Formula; Space group; System; Functional; Remark; Result; expt.
WMo2Si6; Immm; -; MACE-MPA-0 (machine-learned potential); -; volume per atom 14 Å³/atom; -
ZnTe; F-43m; -; PET-MAD-S 1.6 (machine-learned potential); -; volume per atom 29 Å³/atom; volume 28.22 Å³/atom (diffraction)
TiNbAlC; P-3m1, no. 164; point defect Zr_Nb, 25% Zr; PBEsol; -; mean density of states in a window of roughly ±0.4 eV centred on EF 0.351 states/eV per atom; -
CoAsP; P21; -; PBEsol; -; mh* (harmonic average over directions) 0.614 m₀; -
In2GaPAs2 (11-20); P3m1, no. 156; 6.3 Å film; PBE; -; surface energy per unit area 0.5 J/m^2; -
ordered Al0.75Ga0.25Te0.75Se0.25; Immm, no. 71; -; PBEsol; -; mean density of states in a window of roughly ±0.4 eV centred on EF 0.368 states/eV per atom; -
ordered Cd0.5Zn0.5S0.75Se0.25; P3m1, no. 156; point defect Br_S (site 2 of 3), 1 in 12; LDA; -; "theoretical widest band gap in the vicinity of the Fermi level 0.481 eV; theoretical energy gap between occupied and unoccupied states 0.000 eV"; -
ordered In0.75Ga0.25P; Cm, no. 8; neutral point defect In_Ga, 32-atom cell; PBEsol; doubtful; theoretical widest band gap in the vicinity of the Fermi level 0.676 eV; In0.75Ga0.25P (P63mc): band gap 1.6 eV (nanostructure, 10 K, photoluminescence assigned to band-to-band emission)
KLaHf2O6; I-42m, no. 121; -; SevenNet-l3i5 (machine-learned potential); without LO-TO splitting; maximum zone-center phonon frequency (no LO-TO splitting) 781 1/cm; -
ordered Sc0.4In0.4Al0.2N; Imm2, no. 44; -; PBE; -; ΔHf -0.8 eV atom⁻¹; -
ordered GaP0.5Sb0.5 (100); Pmn21, no. 31; 8.3 Å film; HSE06; -; ionization potential 5.5 eV; -
orthorhombic BaCl2; Pnma; (001) surface, 18.7 Å film; r2SCAN; doubtful: it includes the strain energy of another functional's geometry; surface energy per unit area 0.3 J/m^2; -
Sc2GaAlS6; R3; neutral Ga-on-Sc antisite (site 1 of 2), 30-atom cell; PBEsol; -; "mean radial shift ⟨Δr⟩ of the defect's first neighbours (negative if inward) -0.075 Å; largest host-atom relaxation distance 0.079 Å"; -
orthorhombic nickel monogermanide; Pnma, no. 62; point defect As_Ge, 1 in 16; LDA; doubtful: it includes the strain energy of another functional's geometry; ΔE_sub 0.0 eV; -
As4SO2Se3; -; free-standing 2D crystal; PBE; -; ΔHf -0.3 eV atom⁻¹; -
ZrPtSi2; Pmn21; (010) surface, 11.5 Å film; PET-MAD-S 1.6 (machine-learned potential); -; surface energy per unit area 1.8 J/m^2; -
WC-type NbN; P-6m2; neutral N vacancy, 36-atom cell; PBE; -; "mean radial shift ⟨Δr⟩ of the defect's first neighbours (negative if inward) 0.013 Å; largest host-atom relaxation distance 0.018 Å"; -
Zr3GeO8; I-42m, no. 121; neutral point defect V_O (3-fold site), 24-atom cell, from the pure elements; MACE-MPA-0+D3(BJ) (machine-learned potential); -; formation energy 5.0 eV; -
ordered Zn0.25Cd0.75S; P-43m, no. 215; neutral point defect V_Zn, 32-atom cell; PBE; -; "mean radial shift ⟨Δr⟩ of the defect's first neighbours (negative if inward) 0.020 Å; largest host-atom relaxation distance 0.051 Å"; -
ordered Hf0.25Zr0.75O2; I-42m, no. 121; -; PBE; -; ΔHf -3.4 eV atom⁻¹; -
BiSb3Se3Te3; Cm; neutral Se vacancy (site 3 of 3), 30-atom cell; PBE+D3(BJ); -; "mean radial shift ⟨Δr⟩ of the defect's first neighbours (negative if inward) -0.180 Å; largest host-atom relaxation distance 0.538 Å"; -
delta-molybdenum mononitride; P63mc, no. 186; neutral point defect B_i, 32-atom cell, N-rich; PBE; -; formation energy 3.7 eV; -
scheelite-type yttrium vanadate; -; -; PET-OMat-S (machine-learned potential); -; volume per atom 12 Å³/atom; YVO4 (I41/amd): volume 13.28 Å³/atom (diffraction)
Cd2MgSe3 (100); I-4m2, no. 119; 8.6 Å film; HSE06@PBE; -; E_vac − E_CBM 3.9 eV; -